Computed values

Compound, Symmetry, Theory, Result, experiment
Cd2Hg5S7, R3m, PET-MAD-S 1.6 (machine-learned potential), G_VRH 11.97 GPa; isotropic Young's modulus in the Voigt–Reuss–Hill (VRH) scheme 33.49 GPa; elastic constant C11 77.54 GPa; elastic constant C12 48.13 GPa; elastic constant C13 41.97 GPa; elastic constant C33 81.23 GPa, -
rock-salt LaSe, Fm-3m, PET-OMAD-S (machine-learned potential), G_VRH 18.33 GPa; isotropic Young's modulus in the Voigt–Reuss–Hill (VRH) scheme 51.32 GPa; elastic constant C11 181.1 GPa; elastic constant C12 37.79 GPa; elastic constant C44 3.62 GPa, -
TiNiGeSi, Pm, MACE-MPA-0 (machine-learned potential), G_VRH 46.91 GPa; isotropic Young's modulus in the Voigt–Reuss–Hill (VRH) scheme 123.9 GPa, -
AuGaO2, P6_3/mmc, PBE, G_VRH 54.24 GPa; isotropic Young's modulus in the Voigt–Reuss–Hill (VRH) scheme 145.4 GPa; elastic constant C11 223.1 GPa; elastic constant C12 90.24 GPa; elastic constant C13 95.96 GPa; elastic constant C33 399.8 GPa, -
AuGaSeTe, P3m1, PET-MAD-S 1.6 (machine-learned potential), G_VRH 7.42 GPa; isotropic Young's modulus in the Voigt–Reuss–Hill (VRH) scheme 21.23 GPa; elastic constant C11 77.45 GPa; elastic constant C12 51.78 GPa; elastic constant C13 25.59 GPa; elastic constant C33 91.06 GPa, -
Co3PdSi4, R3, PET-OMat-S (machine-learned potential), G_VRH 82.62 GPa; isotropic Young's modulus in the Voigt–Reuss–Hill (VRH) scheme 217.8 GPa; elastic constant C11 311.3 GPa; elastic constant C12 140.9 GPa; elastic constant C13 139.9 GPa; elastic constant C33 331.2 GPa, -
CrFeCo4Ge2, R-3m, PET-OMat-S (machine-learned potential), G_VRH 77.93 GPa; isotropic Young's modulus in the Voigt–Reuss–Hill (VRH) scheme 204.5 GPa; elastic constant C11 314.4 GPa; elastic constant C12 128.9 GPa; elastic constant C13 100.3 GPa; elastic constant C33 346.4 GPa, -
Nb2MoSi6, Immm, PET-OMat-S (machine-learned potential), "G_VRH 131.3 GPa; isotropic Young's modulus in the Voigt–Reuss–Hill (VRH) scheme 315.0 GPa; Hill-averaged Poisson ratio 0.199; speed of sound (longitudinal, polycrystalline) 7.793 km s⁻¹; aggregate shear-wave velocity VS 4.776 km s⁻¹; elastic-constant Debye temperature TD 644.8 K", -
chalcopyrite AgGaSe2, -, PBE, G_VRH 13.70 GPa; isotropic Young's modulus in the Voigt–Reuss–Hill (VRH) scheme 37.72 GPa; elastic constant C11 67.21 GPa; elastic constant C12 48.10 GPa; elastic constant C13 43.46 GPa, "C11 = 80.1 GPa (inelastic neutron scattering), C12 = 51.6 GPa (inelastic neutron scattering), C13 = 52.6 GPa (inelastic neutron scattering)"
Zn2SSe, P3m1, PBEsol, G_VRH 30.62 GPa; isotropic Young's modulus in the Voigt–Reuss–Hill (VRH) scheme 80.33 GPa; elastic constant C11 113.7 GPa; elastic constant C12 53.36 GPa; elastic constant C13 42.46 GPa, -
Re2MoO9, P4/mmm, MACE-MPA-0 (machine-learned potential), G_VRH 111.3 GPa; isotropic Young's modulus in the Voigt–Reuss–Hill (VRH) scheme 283.1 GPa; elastic constant C11 550.5 GPa; elastic constant C12 39.38 GPa; elastic constant C13 34.47 GPa; elastic constant C33 546.3 GPa, -
MgSnSi2O7, C2, PBE, G_VRH 67.34 GPa; isotropic Young's modulus in the Voigt–Reuss–Hill (VRH) scheme 175.3 GPa, -